Simulation summary

monoclinic Au1 I1 Te1 (P21/c) by r2SCAN, corrected for spin-orbit coupling => heat of formation -0.16 eV/atom
monoclinic Ba(IO3)2·H2O (C2/c) by r2SCAN0 => heat of formation -1.06 eV/atom; vs experiment: formation enthalpy = -1337 kJ/mol for Ba(IO3)2(H2O) (monoclinic, 298 K)
zinc-blende ZnSe (F-43m) by DFT-r2SCAN => heat of formation -0.85 eV/atom; vs experiment: formation enthalpy = -163 kJ/mol
trigonal strontium digermanide by r2SCAN0 => heat of formation -0.56 eV/atom
Tl2O (R-3m) by MS2 => heat of formation -0.52 eV/atom; vs experiment: formation enthalpy = -178.7 kJ/mol (298 K)
orthorhombic B6 Ca10 Ge16 O51 (Pba2) by rev-vdW-DF2 => heat of formation -2.37 eV/atom
C14 ScFe2 (P63/mmc) by rVV10 => heat of formation -0.27 eV/atom
monoclinic gallium(III) bromide (P21/c) by LAK => heat of formation -0.95 eV/atom; vs experiment: GaBr3 (phase not stated): formation enthalpy = -386.6 kJ/mol (298 K)
orthorhombic caesium triborate (P212121) by BLYP => heat of formation -2.52 eV/atom
monoclinic Cs2 P2 Se6 Sn1 (P21/c) by r2SCAN, corrected for spin-orbit coupling => heat of formation -0.72 eV/atom
B2 RhGa by HSE06+D3 => heat of formation -1.02 eV/atom; vs experiment: formation enthalpy = -146 kJ/mol (give or take 0.024, by direct synthesis calorimetry)
calcite-type ferric borate by DFT-PBE => heat of formation -1.77 eV/atom
monoclinic calcium titanosilicate (C2/c) by rev-vdW-DF2 => heat of formation -3.22 eV/atom; vs experiment: CaTiSiO5 (P21/c): formation enthalpy = -2601.4 kJ/mol, or -3.3702 eV/atom (298.15 K)
barringerite (diiron phosphide) by revPBE => heat of formation -0.43 eV/atom; vs experiment: formation enthalpy = -39 kcal/mol (298 K)
cubic Mn1 O4 V2 (Fd-3m) by PBE+U => heat of formation -2.40 eV/atom
hexagonal Co3 Nb1 (P63mc) by DFT-PBE => heat of formation -0.11 eV/atom; vs experiment: Co3 Nb1 (phase not stated): formation enthalpy = -14.1 kcal/mol (298 K)
β-disodium disulfide by DFT-PBEsol => heat of formation -0.84 eV/atom; vs experiment: formation enthalpy = -398 kJ/mol (powder, 298.15 K, experimental value quoted from the National Bureau of Standards tables)
chalcostibite copper antimony disulphide by r2SCAN+rVV10, corrected for spin-orbit coupling => heat of formation -0.32 eV/atom; vs experiment: formation enthalpy = -0.3288 eV/atom (powder, 298 K, EMF with a Cu+ solid electrolyte)
triclinic zinc molybdenum oxide by r2SCAN+rVV10 => heat of formation -1.99 eV/atom; vs experiment: formation enthalpy = -1139.7 kJ/mol
chalcopyrite AIS (I-42d) by vdW-DF3-opt2 => heat of formation -0.44 eV/atom
orthorhombic iron disilicide (Cmce) by PBE+D3 => heat of formation -0.56 eV/atom; vs experiment: formation enthalpy = -18.6 kcal/mol (298 K)
hexagonal WC (P-6m2) by HSEsol => heat of formation -0.24 eV/atom; vs experiment: formation enthalpy = -40.2 kJ/mol, or -0.208 eV/atom (298 K)
AlB2-type magnesium diboride by AM05 => heat of formation -0.10 eV/atom; vs experiment: formation enthalpy = -13.3 kcal/mol (298 K)
L12 ZrRh3 (Pm-3m) by DFT-PBEsol => heat of formation -0.70 eV/atom